Simulation summary

| Formula | Space group | Method | Result | observed |
|---|---|---|---|---|
| AlGaLa<sub>2</sub>O<sub>6</sub> | R-3 | GGA-PBEsol | wavenumber of the lowest-lying optical phonon at the Brillouin zone centre (negative if imaginary) 22.38 cm^-1 | - |
| BeSe | P-3m1 | SevenNet-l3i5+D3(BJ) (machine-learned potential) | mean atomic volume 18.3 Å^3/atom | - |
| GaIn<sub>2</sub>Sc<sub>3</sub> | P4/mmm | revTPSS | D(E) averaged from about 0.4 eV below to about 0.4 eV above E<sub>F</sub> 0.832 states/eV per atom | - |
| perovskite O<sub>3</sub>RuY | - | HSE06 hybrid DFT | highest spin magnetic moment among all atomic sites 0.697 μB | ordered moment = 0.33 μB (for Ru, 1.7 K, neutron powder diffraction) |